Simulation summary

Crystal & Symmetry & System & Method & Remark & Result & observed \\
\hline
triclinic Hg4SSeTe6Zn4 & #1 & - & optPBE-vdW & doubtful: it includes the strain energy of another functional's geometry & energy of formation -0.27 eV per atom & - \\
cubic PtYb & #221 & +2.4% biaxial strain in the (111) plane & r²SCAN+rVV10 & - & volume 19.6 Å³ per atom & unstrained PtYb (Pnma): volume 20.63 Å³/atom (diffraction) \\
hexagonal AsBa & #187 & on the lattice of BaSb & PBE0 & - & computed band gap 1.24 eV & - \\
SrO & P63/mmc & +1% biaxial strain in the (11-20) plane & TASK & - & reflectance at 589 nm 7.933 %; refractive index at 589 nm 1.784; extinction coefficient at 589 nm 0.000; refractive index at 193 nm 2.171; extinction coefficient at 193 nm 0.209 & unstrained SrO (Fm-3m): refractive index 1.87 (at 589.3 nm, 293 K) \\
trigonal Mn2Se6Ti & #164 & at 1 GPa & r²SCAN+rVV10 & - & volume 20.8 Å³ per atom & - \\
hexagonal CaCu6GdLa & #191 & - & HISS & doubtful: it includes the strain energy of another functional's geometry & energy relative to the P-6m2 order 0.203 meV/atom & - \\
trigonal Hf2NbSe2Te4 & #156 & on the lattice of NbMo2Se2Te4 & rVV10 & - & density of states within about 0.2 eV of the Fermi level 0.879 states/eV per atom & - \\
cubic F6In2MnZn & #225 & -3% uniaxial strain along [110] & PBEsol & - & computed band gap 1.42 eV & - \\
monoclinic Se5Sn3TeZn3 & #12 & - & SCAN+rVV10 & doubtful: it includes the strain energy of another functional's geometry & energy of formation -0.29 eV per atom & - \\
monoclinic Ni5Si & #12 & - & r²SCAN & - & net moment 0.27 μB per atom & - \\
rhombohedral La2STe2 & #166 & -3% biaxial strain in the (0001) plane & r²SCAN+D3(BJ) & - & volume 34.1 Å³ per atom & - \\
rhombohedral Fe3N2 & #167 & - & r²SCAN & - & density of states within about 0.2 eV of the Fermi level 1.196 states/eV per atom; shear modulus (Hill average) 50.93 GPa; Young's modulus (Hill average) 145.1 GPa; elastic constant C11 362.5 GPa; elastic constant C12 280.9 GPa; elastic constant C13 307.1 GPa & - \\